[PET-OMat-S (machine-learned potential)] Mg2GeSiN4 (Pc): shear modulus (Hill average) = 94.71 GPa, Young's modulus (Hill average) = 236.4 GPa, highest zone-centre vibration of the computed cell = 852.4 cm⁻¹
[rev-vdW-DF2] Ru3Pt2Ni3 (P4mm): energy of formation = 0.0 eV per atom
[GGA-PBE] LaLuO3 (R-3c): lowest optical phonon at the zone centre (negative if imaginary) = -110.3 cm⁻¹
[PBE+D3(BJ)] trigonal Te: volume = 32 Å³ per atom [lab value: volume = 33.77 Å³/atom (diffraction)]
[MACE-MPA-0 (machine-learned potential)] Fe2Co4InAl (R-3m): bulk modulus = 190 GPa
[GGA-PBEsol] MgHgZnTe3 (Cm): mean electron mass = 0.07 electron masses
[GGA-PBE] Ge6SSe2Te3 (C2/m) (remark: doubtful: the gap is so narrow that the bands may be inverted): hole mass (harmonic mean over directions) = 0.043 m_e
[r²SCAN] ordered Ga0.75Al0.25Sb (P3m1), +1.5% shear strain between [1-100] and [11-20]: energy relative to the unstrained cell = 0.706 meV/atom, shear stress = 0.521 GPa
[GGA-PBEsol] TiMoN2 (P4/mmm): bulk modulus = 332 GPa
[MACE-MPA-0+D3(BJ) (machine-learned potential)] La3Sc2N5 (C2/m), at 6 GPa: volume = 15 Å³ per atom
[rev-vdW-DF2] Ge2Si (I-4m2), -2% biaxial strain in the (110) plane: volume = 22 Å³ per atom
[AM05] rock-salt LaTe (Fm-3m): density of states within about 0.2 eV of the Fermi level = 0.748 states/eV per atom, mean Fermi velocity = 5.952 10⁵ m/s
[PBE+D3(BJ)] ZrCl4 (P2/c), -1.2% uniaxial strain along [100]: static permittivity = 6
[DFT-LDA] Y2Sc2AlN5 (R3m) (remark: doubtful: the gap is so narrow that the bands may be crossed or inverted): computed band gap = 0.0 eV
[r²SCAN] ZnIn2Se2Te2 (C2) (remark: doubtful: it includes the strain energy of another functional's geometry): energy of formation = -0.6 eV per atom
[PBE+D3(BJ)] defect chalcopyrite CdIn2Te4: computed band gap = 0.9 eV [lab value: band gap = 1.2 eV (295 K, photocurrent spectroscopy)]
[DFT-LDA] CrTaNbC3 (P3m1): density of states within about 0.2 eV of the Fermi level = 0.590 states/eV per atom, spin polarisation near the Fermi level = 38.55 %, largest spin moment on one atom = 1.270 μB
[DFT-LDA] Pb2InN (Cmcm): density of states within about 0.2 eV of the Fermi level = 0.418 states/eV per atom
[r²SCAN] ordered Mg0.25Zn0.75O (Cc), -3% biaxial strain in the (001) plane, other dimensions held: mean distance to the nearest neighbour = 1.929 Å, shortest distance from O to its first shell of neighbours = 1.918 Å, longest distance from O to its first shell of neighbours = 1.959 Å
[GGA-PBEsol] HgMg4S5 (R3m): elastic constant C13 = 42.02 GPa, elastic constant C33 = 87.26 GPa, elastic constant C44 = 15.76 GPa, Poisson's ratio (Hill average) = 0.365, longitudinal speed of sound in a polycrystal = 4.979 km/s, transverse speed of sound in a polycrystal = 2.295 km/s
[rev-vdW-DF2] α-MoTe2, -2% biaxial strain in the (0001) plane: strain normal to the (0001) plane = 1.068 %
[GGA-PBEsol] Ru2Ni3Zn (P4/mmm): volume = 12 Å³ per atom
[GGA-PBE] Ta6GaPb (Pm-3), on the lattice of V6GaPb: density of states within about 0.2 eV of the Fermi level = 1.181 states/eV per atom
[DFT-LDA] GeSiC2 (P-6m2), +1.5% biaxial strain in the (0001) plane: energy relative to the unstrained cell = 13.31 meV/atom, mean in-plane stress, positive in tension = 9.690 GPa